Relaxed structures from a DFT study of Sr on Ge's site in GeSe (Pnma)

They can include metastable forms and reference structures, such as a clean host or a free molecule. Learned potentials proposed many of the starting structures, and made any amorphous part.

A periodic cell (Ge23Se24Sr), relaxed in r2SCAN+rVV10:
48
Lattice="0 -3.7969 -9.0978 0 -11.3908 0 -10.9665 0 -4.5489" pbc="T T T"
Ge -9.569 -10.402 -13.047
Ge -9.632 -6.648 -13.011
Se -9.288 -12.224 -11.377
Se -9.201 -8.523 -11.386
Se -9.371 -4.814 -11.312
Ge -6.86 -12.264 -10.839
Ge -6.709 -8.484 -10.788
Ge -6.882 -4.701 -10.848
Ge -1.528 -12.288 -9.635
Ge -1.345 -8.561 -9.565
Ge -1.504 -4.823 -9.644
Se -7.157 -2.802 -9.172
Se -7.077 -10.378 -9.097
Se -7.035 -6.584 -9.118
Se -3.896 -12.382 -8.98
Se -3.821 -8.585 -8.995
Se -3.879 -4.806 -9.008
Ge -9.54 -6.58 -8.693
Ge -9.556 -10.416 -8.62
Ge -9.609 -2.836 -8.596
Ge -4.154 -10.475 -7.293
Ge -4.167 -6.725 -7.303
Ge -4.114 -2.914 -7.287
Se -9.201 -12.307 -6.915
Se -9.286 -8.51 -6.894
Se -9.295 -4.732 -6.937
Se -1.648 -6.681 -6.752
Se -1.588 -2.858 -6.787
Se -1.65 -10.456 -6.745
Ge -6.703 -12.293 -6.259
Ge -6.782 -8.521 -6.273
Ge -6.837 -4.675 -6.267
Ge -1.257 -12.34 -5.079
Ge -1.24 -4.772 -5.114
Ge -1.308 -8.56 -5.047
Se -3.769 -12.411 -4.563
Se -7.022 -10.419 -4.638
Se -7.117 -6.59 -4.602
Se -7.165 -2.797 -4.576
Se -3.798 -8.575 -4.535
Se -3.743 -4.79 -4.526
Sr -10.036 -10.429 -4.449
Ge -4.292 -10.51 -2.926
Ge -4.214 -6.686 -2.871
Ge -4.175 -2.91 -2.876
Se -1.77 -10.468 -2.183
Se -1.732 -6.639 -2.18
Se -1.701 -2.889 -2.184

A periodic cell (Ge47Se48Sr), relaxed in r2SCAN+rVV10:
96
Lattice="-10.9665 0 9.0978 10.9665 0 9.0978 0 11.3908 9.0978" pbc="T T T"
Se -1.641 0.947 2.298
Ge -1.346 2.872 3.998
Se 3.83 0.956 4.493
Ge 1.342 0.957 5.035
Ge 1.346 4.772 5.051
Ge -4.147 0.947 6.27
Se 1.578 2.857 6.75
Se 1.596 6.667 6.806
Se -1.654 0.947 6.857
Se -1.653 4.747 6.861
Ge 4.061 2.857 7.322
Ge -1.364 2.843 8.554
Ge -1.384 6.621 8.579
Se 3.816 0.953 9.028
Se 3.819 4.743 9.042
Se -7.04 0.953 9.103
Se -3.863 2.848 9.121
Se 6.999 2.86 9.146
Se -3.892 6.627 9.139
Sr -10.086 0.953 9.273
Ge 1.325 0.955 9.621
Ge 1.33 4.731 9.642
Ge 1.337 8.511 9.732
Ge -4.201 0.946 10.805
Ge -4.176 4.723 10.833
Ge 6.812 0.946 10.857
Ge 6.786 4.782 10.858
Ge -4.183 8.494 10.856
Se 1.602 2.834 11.335
Se -1.67 0.946 11.401
Se -1.665 4.731 11.404
Se 1.609 6.578 11.377
Se -1.668 8.525 11.391
Se -9.419 2.97 11.455
Se 1.547 10.324 11.458
Ge -6.953 2.887 11.892
Ge 4.099 2.856 11.909
Ge 4.112 6.623 11.947
Ge -6.858 6.678 11.946
Ge 4.015 10.417 11.895
Ge -1.388 2.829 13.103
Ge -1.377 6.629 13.092
Ge -1.346 10.413 13.095
Se 3.866 0.953 13.603
Se 3.827 4.72 13.638
Se -7.11 4.788 13.648
Se 3.856 8.511 13.649
Se -7.137 8.58 13.634
Se -3.896 2.848 13.665
Se 7.108 2.845 13.669
Se -3.881 6.643 13.67
Se 7.084 6.641 13.674
Se -3.859 10.443 13.666
Ge 1.382 0.954 14.181
Ge 1.323 4.752 14.215
Ge 1.345 8.529 14.152
Ge -4.223 0.945 15.34
Ge -4.206 4.748 15.354
Ge 6.811 4.736 15.378
Ge -4.154 8.548 15.372
Ge 6.762 8.534 15.357
Se 1.578 10.447 15.848
Se 1.675 2.828 15.899
Se 1.592 6.631 15.904
Se -1.708 0.946 15.971
Se -1.688 4.755 15.959
Se -1.652 8.536 15.958
Se 9.281 8.528 15.96
Ge 4.062 10.442 16.42
Ge 4.211 2.825 16.547
Ge 4.08 6.62 16.476
Ge -6.882 6.68 16.479
Ge -6.754 10.474 16.547
Ge -1.554 2.923 17.64
Ge 9.415 10.359 17.642
Ge -1.387 6.663 17.676
Ge -1.363 10.44 17.651
Se 3.821 8.554 18.141
Se 3.842 4.751 18.217
Se -3.893 6.652 18.237
Se -7.123 8.548 18.219
Se -3.864 10.439 18.216
Se 7.001 10.423 18.246
Ge 1.332 8.569 18.736
Ge 1.335 4.784 18.829
Ge -4.176 8.559 19.925
Se 1.6 10.466 20.431
Se -1.667 4.76 20.491
Se 1.608 6.723 20.469
Se -1.665 8.551 20.501
Ge 4.096 10.444 21.002
Ge -1.379 6.656 22.191
Ge -1.39 10.454 22.201
Se -3.898 10.435 22.764
Ge 1.326 8.547 23.313
Se 1.675 10.471 24.996

A periodic cell (Ge23Se24Sr), relaxed in HSE06:
48
Lattice="0 -3.7969 -9.0978 0 -11.3908 0 -10.9665 0 -4.5489" pbc="T T T"
Ge -9.557 -10.389 -13.034
Ge -9.62 -6.647 -12.997
Se -9.199 -8.517 -11.369
Se -9.299 -12.199 -11.349
Se -9.378 -4.824 -11.287
Ge -6.873 -12.253 -10.83
Ge -6.723 -8.482 -10.777
Ge -6.896 -4.707 -10.836
Ge -1.507 -4.82 -9.658
Ge -1.536 -12.301 -9.649
Ge -1.35 -8.567 -9.576
Se -7.169 -2.797 -9.172
Se -7.076 -10.372 -9.092
Se -7.033 -6.586 -9.109
Se -3.899 -12.375 -8.99
Se -3.817 -8.593 -8.994
Se -3.876 -4.814 -9.018
Ge -9.526 -6.585 -8.668
Ge -9.544 -10.403 -8.609
Ge -9.607 -2.828 -8.585
Ge -4.158 -10.477 -7.294
Ge -4.161 -6.727 -7.307
Ge -4.113 -2.917 -7.307
Se -9.184 -12.295 -6.918
Se -9.277 -8.509 -6.883
Se -9.289 -4.725 -6.931
Se -1.663 -10.457 -6.757
Se -1.652 -6.683 -6.763
Se -1.603 -2.864 -6.787
Ge -6.699 -12.298 -6.265
Ge -6.777 -8.519 -6.267
Ge -6.838 -4.674 -6.259
Ge -1.275 -12.339 -5.093
Ge -1.314 -8.566 -5.065
Ge -1.246 -4.779 -5.123
Se -3.777 -12.417 -4.575
Se -7.001 -10.427 -4.643
Se -7.115 -6.59 -4.596
Se -7.167 -2.791 -4.572
Se -3.795 -8.574 -4.54
Se -3.737 -4.791 -4.54
Sr -9.999 -10.429 -4.421
Ge -4.28 -10.515 -2.94
Ge -4.212 -6.681 -2.885
Ge -4.173 -2.914 -2.888
Se -1.778 -10.468 -2.2
Se -1.747 -6.654 -2.185
Se -1.707 -2.889 -2.189

A periodic cell (Ge23Se24Sr), relaxed in DD-RSH-CAM:
48
Lattice="0 -3.7969 -9.0978 0 -11.3908 0 -10.9665 0 -4.5489" pbc="T T T"
Ge -9.567 -10.393 -13.035
Ge -9.633 -6.645 -12.998
Se -9.197 -8.518 -11.37
Se -9.296 -12.205 -11.347
Se -9.378 -4.818 -11.285
Ge -6.862 -12.253 -10.828
Ge -6.71 -8.481 -10.779
Ge -6.885 -4.705 -10.836
Ge -1.503 -4.823 -9.655
Ge -1.533 -12.296 -9.645
Ge -1.34 -8.567 -9.575
Se -7.17 -2.797 -9.168
Se -7.076 -10.37 -9.09
Se -7.031 -6.584 -9.108
Se -3.904 -12.376 -8.991
Se -3.818 -8.594 -8.996
Se -3.88 -4.816 -9.02
Ge -9.536 -6.585 -8.673
Ge -9.554 -10.404 -8.611
Ge -9.618 -2.827 -8.584
Ge -4.169 -10.478 -7.292
Ge -4.174 -6.73 -7.306
Ge -4.122 -2.918 -7.304
Se -9.182 -12.295 -6.914
Se -9.281 -8.508 -6.881
Se -9.291 -4.726 -6.929
Se -1.662 -10.456 -6.76
Se -1.652 -6.684 -6.766
Se -1.6 -2.864 -6.792
Ge -6.687 -12.296 -6.266
Ge -6.769 -8.517 -6.268
Ge -6.83 -4.673 -6.259
Ge -1.262 -12.339 -5.093
Ge -1.304 -8.566 -5.064
Ge -1.233 -4.778 -5.124
Se -3.776 -12.418 -4.579
Se -7 -10.426 -4.639
Se -7.115 -6.591 -4.592
Se -7.169 -2.788 -4.569
Se -3.795 -8.574 -4.542
Se -3.735 -4.792 -4.545
Sr -9.996 -10.428 -4.42
Ge -4.291 -10.517 -2.939
Ge -4.224 -6.682 -2.886
Ge -4.183 -2.916 -2.889
Se -1.777 -10.467 -2.2
Se -1.749 -6.653 -2.188
Se -1.706 -2.889 -2.192
